formula  space group  system  theory  remark  result  measured
RuSe2  Pa-3  (001) surface, 6.0 Å film  AM05  -  valence band maximum below the vacuum level 4.67 eV  -
Ca₂O₁₀Pb₃Ti  No. 2  -  MACE-MPA-0+D3(BJ) (machine-learned potential)  -  shear modulus (VRH average) 40.52 GPa; Hill-averaged Young's modulus 107.7 GPa; largest normal-mode wavenumber at the simulation cell's Brillouin-zone center 633.3 cm-1; formation energy referenced to the P1̄ phases of CaTi₂O₅ and CaPb₂O₅ 28.74 meV atom⁻¹; Poisson's ratio (Hill) 0.329; longitudinal sound speed in the polycrystalline material 4.844 km s⁻¹  -
Al₄Cu(0001)  No. 166  11.1 Å slab  r²SCAN  -  work function Φ 3.94 eV  -
Ag₂AsSe₃(010)  No. 44  6.0 Å slab  r²SCAN+D4  doubtful  density of states within about 0.2 eV of the Fermi energy 0.366 states/eV per atom  -
Pd₅Sn₂(110)  No. 72  11.5 Å slab  HISS  doubtful: it includes the strain energy of another functional's geometry  γ_surf 1.17 J m⁻²  -
TiVSnS6  R3  sheet, 1 layer  vdW-DF3-opt1  doubtful: it includes the strain energy of another functional's geometry  ΔH_f -0.86 eV/atom  -
PbSnSSe  R3m  (11-20) surface, 6.3 Å film  GGA-PBEsol  doubtful: the cells may differ in a second way, such as a distortion that only some of them made, so their differences needn't come from the stated change  γ_surf 0.48 J m⁻²  -
O₁₂Pb₃SrTi₄  No. 38  substitutional Ga on the Pb site (Ga_{Pb}) (site 1 of 3), 1 in every 6 substituted  r²SCAN+rVV10  doubtful: it relaxed to a cell whose proportions differ from the given one's by over 8%  calculated largest eigenvalue gap in the neighborhood of the Fermi level 1.128 eV; calculated gap between the highest occupied and lowest unoccupied levels 0.754 eV  -
AgO₆V₂(100)  No. 2  3.5 Å slab  HSE  -  electron affinity χ 5.96 eV  -
BaHgSe₂  No. 26  substitutional S on the Se site (S_{Se}) (site 4 of 4), 1 in every 16 substituted  HSE  -  calculated largest eigenvalue gap in the neighborhood of the Fermi level 1.596 eV; calculated gap between the highest occupied and lowest unoccupied levels 1.596 eV  undoped BaHgSe2 (Pmc21): band gap 1.56 eV (optical diffuse reflectance spectroscopy)
KUF6  R-3  (11-20) surface, 3.8 Å film  r²SCAN  -  γ_surf 0.12 J m⁻²  -
VW  No. 221  neutral vacant W site (Va_{W}), supercell size: 32 atoms  WC  -  density of states within about 0.4 eV of the Fermi energy 0.924 states/eV per atom  -